Computed values

GGA-PBEsol gives Zr2Zn3Si [Pmm2] (on the lattice of Zr2Zn3Ga) (remark: without LO-TO splitting) an ω_max(Γ) of 330 cm⁻¹.

r²SCAN predicts that Zr2MoAu [Fm-3m, #225] (remark: without LO-TO splitting) has an ω_max(Γ) of 189 cm⁻¹.

r²SCAN gives BaCu2GeSe4 [I222, #23] (remark: without LO-TO splitting) an ω_max(Γ) of 277 cm⁻¹.

r²SCAN predicts that In2SnS [I-42d, #122] (remark: without LO-TO splitting) has an ω_max(Γ) of 223 cm⁻¹.

SevenNet-l3i5 (machine-learned potential) predicts that RbCsZnO2 [I4mm, #107] (remark: without LO-TO splitting) has an ω_max(Γ) of 784 cm⁻¹.

MACE-MPA-0 (machine-learned potential) predicts that Gd2MnNi2 [Immm, #71] (remark: doubtful: it relaxed to a cell whose proportions differ from the given one's by over 8%; without LO-TO splitting) has an ω_max(Γ) of 199 cm⁻¹.

r²SCAN gives HfMnIrRh [F-43m, #216] (remark: without LO-TO splitting) an ω_max(Γ) of 210 cm⁻¹.

r²SCAN predicts that InMnVBr6 [P312, #149] (remark: without LO-TO splitting) has an ω_max(Γ) of 219 cm⁻¹.

r²SCAN gives ZnTeO4 [P2/c, #13] (+3.6% equibiaxial strain in (010)) (remark: without LO-TO splitting) an ω_max(Γ) of 749 cm⁻¹.

GGA-PBEsol predicts that MgZrIrIn [F-43m, #216] (+1.5% equibiaxial strain in (001)) (remark: without LO-TO splitting) has an ω_max(Γ) of 293 cm⁻¹.

SevenNet-l3i5 (machine-learned potential) predicts that Lu6N3S2O [C2/m, #12] (remark: without LO-TO splitting) has an ω_max(Γ) of 445 cm⁻¹.

PET-OMat-S (machine-learned potential) gives BaSrPdAg [Amm2, #38] (+2% equibiaxial strain in (001)) (remark: without LO-TO splitting) an ω_max(Γ) of 117 cm⁻¹.

SevenNet-l3i5 (machine-learned potential) gives Lu2InSn3O6 [C2/m, #12] (-1% equibiaxial strain in (010)) (remark: without LO-TO splitting) an ω_max(Γ) of 486 cm⁻¹.

GGA-PBEsol predicts that ZnSnS3 [R-3, #148] (remark: without LO-TO splitting) has an ω_max(Γ) of 353 cm⁻¹.

GGA-PBEsol predicts that carobbiite (KF) (remark: without LO-TO splitting) has an ω_max(Γ) of 183 cm⁻¹. In the lab, it shows a highest zone-centre phonon of 185.8 cm⁻¹.

PET-MAD-S 1.6 (machine-learned potential) predicts that TiPtSi [P6_3mc, #186] (remark: without LO-TO splitting) has an ω_max(Γ) of 356 cm⁻¹.

GGA-PBEsol gives MoPAs [C2/m, #12] (remark: without LO-TO splitting) an ω_max(Γ) of 418 cm⁻¹.

DFT-LDA predicts that PbSi3CGe3 [Pmm2] (remark: without LO-TO splitting) has an ω_max(Γ) of 755 cm⁻¹.

GGA-PBEsol gives MgZn2F6 [P-31m, #162] (pressure: 12 GPa) (remark: without LO-TO splitting) an ω_max(Γ) of 540 cm⁻¹.

GGA-PBEsol gives VTiCN [R-3m, #166] (remark: without LO-TO splitting) an ω_max(Γ) of 710 cm⁻¹.

GGA-PBEsol gives TiZr4 [R-3m, #166] (remark: without LO-TO splitting) an ω_max(Γ) of 156 cm⁻¹.

GGA-PBEsol predicts that SrCa5O6 [C2/m, #12] (remark: without LO-TO splitting) has an ω_max(Γ) of 468 cm⁻¹.

DFT-LDA gives alpha-SnS [Pnma, #62] (ε_biax = +3% in the (001) plane, all other strains zero) (remark: without LO-TO splitting) an ω_max(Γ) of 276 cm⁻¹.

HSE predicts that Ta5Mo [P-3m1, #164] (remark: without LO-TO splitting) has an ω_max(Γ) of 203 cm⁻¹.

SG4 predicts that B2AsN [P-4m2, #115] (pressure: 2 GPa) (remark: without LO-TO splitting) has an ω_max(Γ) of 839 cm⁻¹.

GGA-PBEsol gives NaGeCl3 [R3c] (+2.25% biaxial strain in the (0001) plane, other dimensions held) (remark: without LO-TO splitting) an ω_max(Γ) of 295 cm⁻¹.

GGA-PBEsol gives Sc2SSe2 [Immm, #71] (remark: without LO-TO splitting) an ω_max(Γ) of 294 cm⁻¹.

SevenNet-l3i5 (machine-learned potential) gives HfTaV2C4 [Cmmm, #65] (remark: without LO-TO splitting) an ω_max(Γ) of 783 cm⁻¹.

PET-OMat-S (machine-learned potential) gives Mg3Zn2Te5 [I-4m2, #119] (remark: without LO-TO splitting) an ω_max(Γ) of 286 cm⁻¹.

HSE predicts that AgCuSn [P-6m2] (remark: without LO-TO splitting) has an ω_max(Γ) of 170 cm⁻¹.

r²SCAN gives Sn2Ge3C [P3m1, #156] (-1.2% equibiaxial strain in (10-10)) (remark: without LO-TO splitting) an ω_max(Γ) of 610 cm⁻¹.

GGA-PBEsol predicts that BeO [P42/mnm] (remark: without LO-TO splitting) has an ω_max(Γ) of 967 cm⁻¹. Experiment gives BeO (bromellite, P63mc) a highest zone-centre phonon of 1097 cm⁻¹ (Raman).